DFT results

HSE03 run on T2-MgAl2C2 in P-3m1, +1% uniaxial strain along [11-20] finished: calculated electronic band gap = 2.26 eV
DFT-r2SCAN run on lithium fluoride (LiF) finished: calculated electronic band gap = 10.34 eV [experiment: band gap 14.2 eV]
HSE06@PBE run on SrAlSiH in P3m1 finished: calculated smallest direct gap = 1.757 eV
PBE+D3(BJ) run on 1T-tin diselenide in P-3m1 (remark: doubtful) finished: calculated smallest direct gap = 0.692 eV [experiment: smallest direct gap 1.62 eV (CdI2 type (C6), direct transition, optical absorption)]
DFT-PBE run on WV2Ru in Fm-3m finished: average volume per atom = 14.1 Å3/atom
SCAN run on ScAuGe in P6_3mc (remark: doubtful: it includes the strain energy of another functional's geometry) finished: enthalpy of formation = -0.98 eV per atom
DFT-PBE run on titanium (Ti) in P6/mmm, 6 GPa (remark: doubtful: the average over energy may be far from the value at the Fermi level itself, and can even change the other way) finished: density of states within about 0.2 eV of the Fermi energy = 0.927 states/eV per atom
PET-OMat-S+D3(BJ) (machine-learned potential) run on ScInGaN3 in P3m1 finished: average volume per atom = 11.2 Å3/atom
DFT-PBEsol run on Ga3N2P in P3m1 (remark: doubtful) finished: ρ(300 K) = 26.6 μΩ cm
HSE03 run on cooperite (platinum(II) sulfide) finished: calculated electronic band gap = 1.43 eV [experiment: optical gap 0.8 eV (tetragonal, B17, polycrystal)]
DFT-PBEsol run on cubic perovskite rubidium magnesium fluoride finished: cell length a = 4.055 Å, mass density = 4.154 g/cm³, mean distance to the closest neighbouring atom = 2.195 Å, mean bond length at the Rb site for 12-fold coordination = 2.867 Å
DFT-PBEsol run on rock-salt barium sulfide, biaxial ε∥ = +1.6%, (001) plane finished: energy relative to the unstrained structure = 5.070 meV/atom, average in-plane stress (tensile positive) = 1.675 GPa
HSE06@PBE run on hexagonal InGaO3 in P63/mmc, at 3 GPa finished: calculated electronic band gap = 3.28 eV [experiment: InGaO3 (β-Ga2O3 type, C2/m) at ambient pressure: band gap 3.3 eV (approximate)]
DFT-PBEsol run on CaMg2Sb2 in P-3m1 finished: bulk modulus K = 43 GPa
PET-OMat-S (machine-learned potential) run on MgPb3Se4 in Pm-3m finished: bulk modulus K = 49 GPa
PET-OMAD-S (machine-learned potential) run on MgZnO2 in R-3m, biaxial ε∥ = +0.75%, (11-20) plane finished: average volume per atom = 9.6 Å3/atom
LDA+SOC run on Sc4CuAu3 in Im-3m finished: calculated electronic band gap = 0.00 eV
DFT-PBEsol run on Cu3AsS4 in I-42m finished: calculated electronic band gap = 0.00 eV [experiment: band gap 1.2 eV]
DFT-r2SCAN run on Hf2ZrCN2 in P3m1 finished: enthalpy of formation = -1.69 eV per atom
Stillinger-Weber (force field) run on cadmium telluride (CdTe), biaxial ε∥ = -1%, (001) plane finished: energy relative to the unstrained structure = 1.020 meV/atom, average in-plane stress (tensile positive) = -0.479 GPa
DFT-r2SCAN run on LuNi2Si2 in I4/mmm finished: cell length a = 3.893 Å, lattice parameter c = 9.427 Å, mass density = 8.102 g/cm³, mean distance to the closest neighbouring atom = 2.417 Å
WC run on TiWRuCu in P4mm finished: density of states within about 0.2 eV of the Fermi energy = 0.470 states/eV per atom, mean Fermi velocity ⟨vF⟩ = 3.695 10⁵ m/s
DFT-PBE run on Fe3Ag in Pm-3m (remark: doubtful: it includes the strain energy of another functional's geometry) finished: enthalpy of formation = 0.34 eV per atom
DFT-PBEsol run on Ba2ZnN2 in I4/mmm finished: average volume per atom = 21.8 Å3/atom [experiment: volume 22.51 Å³/atom (diffraction)]
DFT-PBEsol run on AgAuSn2 in P-3m1 finished: mass density = 9.980 g/cm³, mean distance to the closest neighbouring atom = 2.802 Å, cell length a = 4.328 Å, lattice parameter c = 5.561 Å, ⟨dNN⟩ (Au site, 8-fold coordination) = 2.813 Å
DFT-r2SCAN run on Ta3Al5 in P4/mmm (remark: without LO-TO splitting) finished: top zone-centre optical mode = 332 cm-1
AM05 run on α-GeTe in R3m, at 2 GPa finished: calculated smallest direct gap = 0.339 eV
PBEsol+D3(BJ) run on cubic lithium antimonide, biaxial ε∥ = +1.6%, (001) plane finished: average volume per atom = 16.3 Å3/atom [experiment: unstrained Li3Sb (Fm-3m): volume 17.75 Å³/atom (diffraction)]
DFT-PBEsol run on nickel disilicide (NiSi2) in Fm-3m, -2.25% axial strain in the [001] direction finished: ab-plane ρ × λ = 12.62 10⁻¹⁶ Ω m², bulk resistivity × MFP, c direction = 14.33 10⁻¹⁶ Ω m², energy relative to the unstrained structure = 1.546 meV/atom, axial stress under uniaxial loading (tensile positive) = -1.643 GPa
DFT-PBEsol run on zinc-blende boron phosphide, 20 GPa finished: calculated smallest direct gap = 3.553 eV [experiment: BP (F-43m): smallest direct gap 4.25 eV (film, photo- and electroreflectance)]
DFT-PBEsol run on GaAlN2 in P4/mmm (remark: without LO-TO splitting) finished: top zone-centre optical mode = 642 cm-1
SCAN run on CsHgBr3 in Pm-3m, fixed CsCdBr3 cell (remark: doubtful) finished: density of states within about 0.2 eV of the Fermi energy = 0.123 states/eV per atom